When Ag₅Pt (#10) is calculated with r2SCAN, the volume is 16.8 Å^3/atom. When SrCO3 (R3m) is calculated with MS-PBEl, the volume is 13.7 Å^3/atom. Experimentally, SrCO3 (Pnma) has a volume of 12.84 Å³/atom (diffraction). We ran PBEsol on Hf4GaSi (I422) and found that its volume is 18.7 Å^3/atom. When NiCuSi₄ (#166) is calculated with r2SCAN, the volume is 13.9 Å^3/atom. When PbTa₂ (#139) is calculated with vdW-DF3-opt1, the volume is 19.6 Å^3/atom. We ran SOGGA on Na₂CsAs (#225) and found that its volume is 27.8 Å^3/atom. When RbScO₂ (#166) is calculated with LDA, the volume is 15.7 Å^3/atom. When RbScO2 (P63/mmc) is measured, the volume is 14.63 Å³/atom (diffraction). We ran r²SCAN+SOC on Sn₆Si₃Ge (#160) (3 GPa) and found that its volume is 27.7 Å^3/atom. We ran PBEsol on hcp iron ((112̄0)-plane biaxial strain: +0.75%) and found that its volume is 9.9 Å^3/atom. Experimentally, unstrained Fe (Im-3m) has a volume of 11.77 Å³/atom (300 K, diffraction). We ran MACE-MPA-0 (machine-learned potential) on GaInB₂As₃Sb (#8) and found that its volume is 20.6 Å^3/atom. When CoLuH₆ (#166) is calculated with LDA, the volume is 6.5 Å^3/atom. When Al₇Ni (#12) is calculated with EAM (force field), the volume is 16.0 Å^3/atom. We ran SevenNet-0 (machine-learned potential) on Ga₂La₄O (#139) and found that its volume is 27.9 Å^3/atom. We ran PBEsol on Zn₂SnCdTe₄ (#12) ((010)-plane biaxial strain: +1%) and found that its volume is 25.8 Å^3/atom. When GaAl₃O₆ (#7) (uniaxially strained by +2% along [010]) is calculated with r2SCAN, the volume is 8.7 Å^3/atom. We ran MS2 on Al₃As₂Sb (#156) ((0001)-plane biaxial strain: -1%) and found that its volume is 24.6 Å^3/atom.